{"compound": "AgZn₂BS₄", "space_group": "I-42m, No. 121", "method": "r2SCANh", "formation enthalpy [eV/atom]": -0.70}
{"compound": "Na₃Lu₂Cl₉", "space_group": "P1, No. 1", "method": "mBJ", "theoretical minimum direct gap minus fundamental gap with the modified Becke–Johnson potential [eV]": 0.06}
{"compound": "CrAsO₄", "space_group": "Imma, No. 74", "method": "r2SCAN+U", "remark": "the magnetic order is undecided", "magnetic moment per atom [μ_B/atom]": 0.17}
{"compound": "Mn₂GeSe₄", "space_group": "P-42m, No. 111", "method": "DFT-r2SCAN", "formation enthalpy [eV/atom]": -0.64}
{"compound": "Zr₄P₃", "space_group": "R-3m, No. 166", "method": "r2SCAN+rVV10", "formation enthalpy [eV/atom]": -1.30}
{"compound": "RbV₂HTe₂", "space_group": "P4/mmm, No. 123", "method": "r2SCAN+rVV10", "theoretical VBM–CBM gap [eV]": 0.18}
{"compound": "HfNbSe4", "space_group": "R3m", "system": "compare: mixture", "method": "BEEF-vdW against the same mixture", "ΔE vs. competing-phase mixture (BEEF-vdW) [meV atom⁻¹]": 34}
{"compound": "Heusler ScCu₂In", "space_group": "Fm-3m, No. 225", "method": "DFT-PBE", "formation enthalpy [eV/atom]": -0.32}
{"compound": "Sr2FeOsO6", "space_group": "P4/m", "method": "r2SCAN+U", "density ρ [g/cm^3]": 7.02, "E_hull (compound itself excluded from the hull) [meV atom⁻¹]": 28}
{"compound": "LuAlO3", "space_group": "P63/mmc", "method": "DD-r2SCANH with spin-orbit coupling", "offset of the lowest direct gap above the band gap computed with DD-r²SCANH [eV]": 0.38}
{"compound": "K2Ag4Cr3O12", "space_group": "C2/m", "method": "r2SCAN+U", "atomic volume [Å^3/atom]": 14.8}
{"compound": "iseite (Mn₂Mo₃O₈)", "method": "r2SCAN+U", "magnetic moment per atom [μ_B/atom]": 0.00}
{"compound": "LaMgFeH₅", "space_group": "Imm2, No. 44", "method": "DFT-HSE06", "theoretical VBM–CBM gap [eV]": 1.14}
{"compound": "TlF₃", "space_group": "R-3c, No. 167", "experiment": "TlF3 (Pnma): volume = 12.40 Å³/atom (diffraction), formation enthalpy = -136.9 kcal/mol (298 K)", "method": "a learned potential, on a structure that the potential relaxed and DFT didn't", "equilibrium volume V0 from ML force field relaxation only (no DFT relaxation) [Å^3/atom]": 15.16, "MLFF formation energy E_form of the MLFF-optimised structure without DFT re-optimisation [eV/atom]": -1.845, "energy relative to competing phases from a machine-learning potential, on a geometry optimized with the potential but not with DFT [meV atom⁻¹]": 34}
{"compound": "TiMnFe₂Co₄", "space_group": "I4/mmm, No. 139", "method": "DFT-r2SCAN", "atomic volume [Å^3/atom]": 12.0}
{"compound": "(C₄H₆O₄)(HCl)₂", "space_group": "P-1, No. 2", "method": "r2SCAN+D4", "density ρ [g/cm^3]": 1.57, "E_hull (compound itself excluded from the hull) [meV atom⁻¹]": 120}